DFT results

According to MS0, the (110) surface of AgInHfS3 in Cmcm (3.5 Å film) has an IP of 4.62 eV. At the HSE06 level, a (0 0 1)-oriented surface of monoclinic KCsO in C2/m, monoclinic (film thickness 20.3 Å) shows an IP of 2.38 eV. At the PBEsol level, the (100) surface of CaMnOS in Cmc21 (7.5 Å film) (remark: not the ground state; doubtful: the cells may differ in a second way, such as a distortion that only some of them made, so their differences needn't come from the stated change) shows an IP of 3.48 eV. At the HSE06 level, the (010) surface of CaNb2O6 in C2/m (5.7 Å film) shows an IP of 7.57 eV. At the LDA level, a (1 0 0)-oriented surface of tetragonal AlAgMg2S4 in I-42m, tetragonal (film thickness 14.2 Å) shows an IP of 6.42 eV. According to r²SCAN, a (1 0 0)-oriented surface of orthorhombic Bi3SbS6 in Cmc21, orthorhombic (film thickness 10.9 Å) (remark: doubtful: the cells may differ in a second way, such as a distortion that only some of them made, so their differences needn't come from the stated change) has an IP of 5.37 eV. According to WC, the (11-20) surface of MgHgBeS3 in P3m1 (5.8 Å film) has an IP of 5.86 eV. At the HSEsol level, a sheet of NbReS4 in P-1 (2 layers) shows an IP of 6.14 eV. According to WC, a 2D sheet of GaIn3Se3S (remark: doubtful) has an IP of 5.94 eV. According to PBEsol, a (0 1 0)-oriented surface of orthorhombic Cs2Sb in Pnma, orthorhombic (film thickness 9.5 Å) (remark: doubtful) has an IP of 1.54 eV. According to r²SCAN+rVV10, a 2D sheet of tetragonal MoCu2Se4 in P-42m, tetragonal (N = 2 layers) has an IP of 5.46 eV. According to r²SCAN, a (001) film of CsAuTe (about 14 Å thick) has an IP of 3.57 eV. At the r²SCAN level, a (10-11)-oriented surface of rhombohedral calcium titanium oxide in R-3, rhombohedral (film thickness 8.7 Å) shows an IP of 5.11 eV. At the LDA level, the (0001) surface of Cr3C2 in R-3c (6.8 Å film) shows an IP of 6.11 eV. According to EV93, a (101) film of BaCaAsF (about 8 Å thick (on the ordered crystal's own axes), with Zn for the outermost Ca) has an IP of 3.74 eV. At the EV93 level, a 2D sheet of monoclinic Mo4WS5Se5 in Cm, monoclinic (thickness 1 layer) (remark: doubtful) shows an IP of 5.22 eV. At the r²SCAN level, a (0 1 0)-oriented surface of monoclinic MgSbSe2I in C2/m, monoclinic (film thickness 4.0 Å) shows an IP of 6.24 eV. According to r²SCAN, a sheet of Pt2S3Se has an IP of 6.38 eV. At the HSE06 level, a (1 0 0)-oriented surface of tetragonal Sr2TeH2 in I4/mmm, tetragonal (film thickness 8.2 Å) shows an IP of 2.84 eV. At the PBEsol level, a (1 0 0)-oriented surface of monoclinic AcHO2 in P21, monoclinic (film thickness 17.0 Å) shows an IP of 4.51 eV. At the LDA level, a (1 0 0)-oriented surface of monoclinic CaK2Br4 in C2/m, monoclinic (film thickness 12.2 Å) shows an IP of 6.23 eV. At the LDA level, the (010) surface of Pb3SnSe2Te2 in Cm (4.4 Å film) shows an IP of 4.89 eV. According to PBEsol, a (0 0 1)-oriented surface of NaCl-type tin monoselenide (film thickness 14.9 Å) has an IP of 4.02 eV. Experiment gives SnSe (orthorhombic (GeS-type, Pnma)) an ionisation energy of 4.92 eV ((100) face, XPS secondary cut-off). According to LDA, a 2D sheet of monoclinic ordered Sb2S1.5Te1.5 in P2/m, monoclinic (N = 3 layers) has an IP of 5.07 eV. According to optB86b-vdW, Te on the Se site (Te(Se)) in a sheet of Th2S2SeH2 (1 in every 4 substituted) has an IP of 7.21 eV. According to WC, the (001) surface of Si in P21/m (15.7 Å film, hydrogen-capped) has an IP of 4.22 eV. According to PBEsol, a (11-20)-oriented surface of rhombohedral AcCsSSe in R3m, rhombohedral (film thickness 8.9 Å) has an IP of 4.14 eV. According to LDA, the (100) surface of AgCd2AlO4 in I-42m (5.1 Å film) has an IP of 6.49 eV. According to PBEsol, a (1 0 0)-oriented surface of tetragonal Y2Ge3N4O3 in P-421m, tetragonal (film thickness 7.8 Å) has an IP of 4.75 eV. According to HSE06, a (1 0 0)-oriented surface of orthorhombic HgBa2Sb2 in Cmc21, orthorhombic (film thickness 9.7 Å) has an IP of 3.99 eV. According to r²SCAN, the (010) surface of GaAlSSe2 in Cc (5.7 Å film) has an IP of 6.18 eV. At the LDA level, the (11-20) surface of Al5As3Sb2 in R3m (8.3 Å film) shows an IP of 5.30 eV.